vdW-DF-cx predicts that ZrAs2S5 (C2, No. 5) (NM calculation) has a computed band gap of 0.86 eV. r2SCAN+U predicts that RaFeF6 (C2/m, No. 12) has a formation energy of -2.96 eV per atom. DFT-PBE predicts that Sm2LuO4I (Cmcm, No. 63) has a density of 7.39 g/cm³ and an energy above competing phases of 41 meV/atom. r2SCAN+rVV10 gives sulvanite Cu3VS4 (P-43m, No. 215) a volume of 19.0 Å³ per atom. Measurements on it find a volume of 19.59 Å³/atom (diffraction). HSEsol gives CsK2Sb (Fm-3m) a magnetic moment of 0.00 μB per atom. DFT-r2SCAN predicts that BaCa3Se4 (P-6m2) has a volume of 28.6 Å³ per atom. DFT-r2SCAN gives LuCuSi (P6_3/mmc, No. 194) a bulk modulus of 106 GPa. r2SCAN+U predicts that Be2CoO3 (Cmc2_1, No. 36) has a density of 4.20 g/cm³ and an energy above competing phases of 24 meV/atom.